DFT results

Crystal	Symmetry	Case	Functional	Remark	Result	lab value
barium phosphide Ba3P	P63/mcm	at 2 GPa	r²SCAN+SOC	-	density of states within about 0.2 eV of the Fermi level 1.170 states/eV per atom	-
Sn2GeSeTe2	P3m1	+3% shear strain between [1-100] and [0001]	DFT (PBE)	doubtful: the gap is so narrow that the bands may be inverted	hole mass (harmonic mean over directions) 0.077 m_e	-
MnGeO3	R3c	-	MACE-MPA-0 (machine-learned potential)	-	shear modulus (Hill average) 73.89 GPa; Young's modulus (Hill average) 190.5 GPa; Poisson's ratio (Hill average) 0.289; longitudinal speed of sound in a polycrystal 6.723 km/s; transverse speed of sound in a polycrystal 3.662 km/s; elastic Debye temperature 553.9 K	MnGeO3 (ilmenite structure, R-3): longitudinal speed of sound 6.96 km/s (polycrystal), transverse speed of sound 3.61 km/s (polycrystal); MnGeO3 (orthopyroxene (enstatite type), Pbca): Debye temperature 230 K (calorimetric, from heat capacity between 15.6 and 29 K)
CrSSe	P2/m	-	rev-vdW-DF2	doubtful	energy of formation -0.51 eV/atom	-
Cs5KFe2O5	Cm	-	PBE+U	-	lattice constant a 7.428 Å; lattice constant b 12.51 Å; lattice constant c 7.403 Å; β of the conventional cell 97.20 °	-
Ga3P2As	Imm2	-	HSE06@PBE	-	computed band gap 2.12 eV	-
molybdenum tungsten silicide MoW3Si8	C2/m	-	DFT (PBE)	-	density of states within about 0.4 eV of the Fermi level 0.135 states/eV per atom	-
Sc4HfZrO10	Amm2	-1.5% biaxial strain in the (001) plane	DFT (PBEsol)	doubtful: the differences between the cells may be largely numerical noise or rounding	hole mass (harmonic mean over directions) 1.605 m_e	-
MoReS4	P-3m1	at 6 GPa	PBE+D3(BJ)	-	change in volume -8.161 %	-
cobalt palladium silicide CoPdSi2	P21	-	PET-OMat-S (machine-learned potential)	without LO-TO splitting	top optical phonon 353 cm-1	-
aluminum tantalum carbide Al2Ta3C5	C2/m	-	DFT (PBE)	-	volume 10.7 Å³/atom	-
perovskite CdVO3	Pnma	-	revTPSS	doubtful: it includes the strain energy of another functional's geometry	energy of formation -1.82 eV/atom	-
Eu5Zn5In intermetallic	P-6m2	-	PBE+U	-	volume 27.4 Å³/atom	-
In4TeSe2S	-	atomically thin sheet	r2SCAN meta-GGA	-	lattice constant a 4.078 Å; lattice constant b 7.036 Å; mean distance to the nearest neighbour 2.635 Å; height between the outermost atoms 5.553 Å	-
alpha-SnO	-	-	DFT-LDA	-	energy of formation -1.39 eV/atom	formation enthalpy -285.8 kJ/mol (298 K, Barin thermochemical tables)
lanthanum nickel silicide La2NiSi3	P-6m2	on the lattice of Nd2NiSi3	DFT (PBEsol)	-	mean distance to the nearest neighbour 2.555 Å; mean distance from the La site to its 12 nearest neighbours 3.090 Å	-
platinum lead silicide Pt2PbSi	Pmc21	-	DFT (PBE)	-	volume 20.6 Å³/atom	-
4H-Ge	-	+1% biaxial strain in the (0001) plane	BLYP	-	energy relative to the unstrained cell 1.863 meV/atom; mean in-plane stress, positive in tension 1.141 GPa	-
GeHf3O8	P-4m2	-	DFT (PBEsol)	-	density 3.727 g/cm³; mean distance to the nearest neighbour 1.849 Å; lattice constant a 6.142 Å; lattice constant c 8.692 Å; mean distance from the Hf site to its 4 nearest neighbours 1.928 Å	-
mercury zinc sulfide HgZnS2	P3m1	+6.75% shear strain between [1-100] and [11-20]	PBE+D4	-	computed band gap 0.21 eV	-
Pb4SSe3	Imm2	-	HSE06 hybrid DFT	-	computed smallest direct gap 1.564 eV	-
GeFe2O4	Fd-3m	+0.75% biaxial strain in the (111) plane	PET-OMat-S (machine-learned potential)	-	volume 11.1 Å³/atom	unstrained GeFe2O4 (Fd-3m): volume 10.63 Å³/atom (diffraction)
FeCo3 intermetallic	Pmm2	-	DFT-LDA	-	computed band gap 0.00 eV	-
Pd5AuSn2	Amm2	-	DFT (PBEsol)	-	volume 16.1 Å³/atom	-